1. VHfO4 (No. 65), at 4 GPa: PBEsol density of states within about 0.2 eV of the Fermi level 0.570 states/eV per atom, spin polarisation near the Fermi level 99.99 %, largest spin moment on one atom 1.010 μB
2. CuAu-ordered Ga2AsP, -4.5% biaxial strain in the (001) plane: WC computed band gap 0.62 eV [measured: unstrained Ga2AsP (alloy, F-43m): band gap = 2.0 eV (300 K)]
3. CdPd2 (No. 194): PET-MAD-S 1.6 (machine-learned potential) elastic constant C11 159.9 GPa, elastic constant C12 113.5 GPa, elastic constant C13 92.37 GPa, elastic constant C33 180.7 GPa, elastic constant C44 -38.55 GPa
4. TiPb9O11 (No. 75), -2.25% biaxial strain in the (001) plane, other dimensions held: LDA computed band gap 1.40 eV
5. Al6Cu2Rh (No. 12), +1% uniaxial strain along [100]: PBE volume 16.7 Å³ per atom
6. ZrTiO4 (zirconium titanate) (No. 65), +0.8% biaxial strain in the (100) plane: rigid-ion Morse (force field) (remark: without LO-TO splitting) highest zone-center phonon frequency 895 cm⁻¹ [measured: unstrained ZrTiO4 (alloy, Pbcn): highest zone-centre phonon = 799 cm⁻¹ (Raman spectroscopy)]
7. ZrNbO4 (No. 115): PBE volume 11.1 Å³ per atom
8. Rh3YC (No. 221): r2SCAN+D3(BJ) (remark: without LO-TO splitting) highest zone-center phonon frequency 339 cm⁻¹